With DFT-r2SCAN, we obtain for La2GdAs2 [R-3m] an energy of formation of -1.38 eV/atom.
With DFT-r2SCAN, we obtain for potassium tetrafluorocuprate(II) (K2CuF4) [I4/mmm] a volume of 15.2 Å³/atom. Experiment gives it a volume of 15.64 Å³/atom (diffraction).
Calculations on Ta3B2As2 [P-6m2] with DFT-PBE yield a shear modulus of 130.3 GPa and a Young's modulus of 325 GPa.
Calculations on KLaTiO4 [P4/nmm] with DFT-r2SCAN yield a density of 4.85 g/cm³ and a cohesive energy of 6.24 eV/atom.
Calculations on GaSe3S3Cl3 [C2/m] with r2SCAN+D4 yield a net moment of 0.00 μB/atom.
Calculations on CsLu2AuO4 [P-6m2] with DFT-HSE06 yield an energy of formation of -2.47 eV/atom.
With DFT-PBE, we obtain for Ti6RhIr [P2/m] (non-spin-polarized) a volume of 15.8 Å³/atom.
Calculations on RhGe2 [I4/mcm] (no spin) with DFT-r2SCAN yield a calculated band gap of 0.00 eV.
Calculations on PdSCl [C2/m] with rev-vdW-DF2 yield a volume of 21.3 Å³/atom.
With DFT-r2SCAN, we obtain for beta-Ca3Al2N4 a density of 3.21 g/cm³, an energy above competing phases of -10 meV/atom and a cohesive energy of 4.96 eV/atom. In experiments on Ca3Al2N4 (monoclinic, first polymorph), the density is 3.097 g/cm³ (single crystal, calculated from X-ray cell).
Calculations on Na2BeSnSe4 [C2] with r2SCAN+rVV10 yield a net moment of 0.00 μB/atom.
With DFT-r2SCAN, we obtain for CoZnAl2 [P4/mmm] an energy of formation of -0.22 eV/atom.
Calculations on NdMgAg2 [R-3m] with DFT-PBEsol yield a density of 7.32 g/cm³ and a states at Fermi level of 0.88 per eV per atom.
Calculations on LaSiP3 [P2_1] with DFT-r2SCAN yield an energy of formation of -0.87 eV/atom.
Calculations on Cr3Se3Br2Cl [P31m] (transition: Curie) with r2SCAN+rVV10 fit to orders, mean field yield a mean-field Curie temperature by the fit to orders of 462 K.
With DFT-r2SCAN, we obtain for Pb2CrOsO6 [Fm-3m] a largest atomic moment of 2.26 μB, a magnetisation of 0.00 T and a lead of parallel spins over the best other order of -266 meV per magnetic atom.